Ba3SrIn4N4 [I4mm, No. 107]
functional: PET-OMAD-S (machine-learned potential)
bulk modulus B: 53 GPa

Ti2SiN [R3m]
functional: RPA@r2SCAN
formation enthalpy: -1.17 eV per atom

ScGe2TaO8 [I-4m2, No. 119]
functional: r²SCAN
formation enthalpy: -2.58 eV per atom

Ti2MoNbC4 [P4mm]
functional: r²SCAN
density: 6.592 g cm⁻³
average nearest-neighbour interatomic distance: 2.140 Å
a-axis length: 3.098 Å
lattice parameter c: 8.732 Å
average Mo-site bond length (6 nearest neighbors): 2.195 Å

VPd2Zn [P4/mmm]
functional: HSE06
electronic density of states near the Fermi level (within about 0.2 eV): 0.439 states/eV per atom
Fermi-surface average of vF: 5.360 10⁵ m/s
GH: 81.11 GPa
modulus of elasticity (Hill average): 211.6 GPa
stiffness matrix element C11: 342.4 GPa
stiffness matrix element C12: 74.77 GPa

CdHg2SnTe4 [I-4, No. 82]
functional: r2SCAN+D3(BJ)-ATM
average electron effective mass: 0.24 m₀

CaAu2As2 [I4/mmm]
functional: PBEsol
formation enthalpy: -0.40 eV per atom

SrCaMgGa [F-43m, No. 216]
functional: HSEsol
bulk modulus B: 30 GPa

Nb4Ni4SiGe3 [I4mm, No. 107], uniaxial ε_[110] = +1.5%, ε⊥ = 0
functional: PBEsol
remark: without LO-TO splitting
maximum zone-center phonon frequency (no LO-TO splitting): 391 cm-1

MgNbGa2 [P4/mmm, No. 123]
functional: PBEsol
bulk modulus B: 109 GPa

InAl3AsSb3 [Pm]
functional: PBEsol
volume: 28.8 A^3/atom

sanmartinite (zinc tungstate), uniaxially strained by -1.2% along [001]
functional: HSE06
calculated Eg^dir: 4.455 eV

Mg2Sc2Pt4B [I4/mmm, No. 139]
functional: PET-OMat-S (machine-learned potential)
volume: 16.5 A^3/atom

AuTe2S [Cm]
functional: r²SCAN
formation enthalpy: 0.02 eV per atom

K2TeBr4I2 [I4/m, No. 87], (001) biaxial strain, ε∥ = +3%, ε⊥ = 0
functional: r²SCAN
calculated band gap Eg: 2.09 eV

SrS2 (strontium disulfide) [Immm, No. 71]
functional: LC-ωPBE
calculated band gap Eg: 6.92 eV
expt.: SrS2 (C2/c): band gap = 2.47 eV (nanostructure, diffuse reflectance)

Al2Ge2Se3S [Fmm2]
functional: r²SCAN
formation enthalpy: -0.57 eV per atom

AuOCl [P-1]
functional: rVV10
remark: without LO-TO splitting
maximum zone-center phonon frequency (no LO-TO splitting): 578 cm-1

AcSeCl [F-43m, No. 216]
functional: EV93
average ε∞: 4.592
isotropically averaged refractive index n(λ → ∞): 2.143
birefringence Δn (ne − no): 0.000

Cu2ZnSiS2Se2 [Fmm2, No. 42], (001) in-plane biaxial strain of -2%
functional: HSE06
remark: without LO-TO splitting
maximum zone-center phonon frequency (no LO-TO splitting): 490 cm-1

In2Ga2SeS2Te [Cm, No. 8]
functional: r2SCAN+D3(BJ)
density: 4.939 g cm⁻³
average nearest-neighbour interatomic distance: 2.456 Å
a-axis length: 16.51 Å
unit-cell edge length b: 3.897 Å
lattice parameter c: 6.741 Å
β angle of the conventional unit cell: 97.23 deg

BeTe (beryllium telluride) [P42/mnm, No. 136], uniaxially strained by -2% along [110]
functional: HISS+SOC
calculated Eg^dir: 2.696 eV
expt.: unstrained BeTe (zinc blende, F-43m): smallest direct gap = 4.1 eV (300 K, optical reflection)

V4GaGe [P4/mmm, No. 123]
functional: PBEsol
volume: 13.3 A^3/atom

Ba4As2HBr [R-3m, No. 166], (0001) in-plane biaxial strain of +1.5%
functional: r²SCAN
volume: 35.6 A^3/atom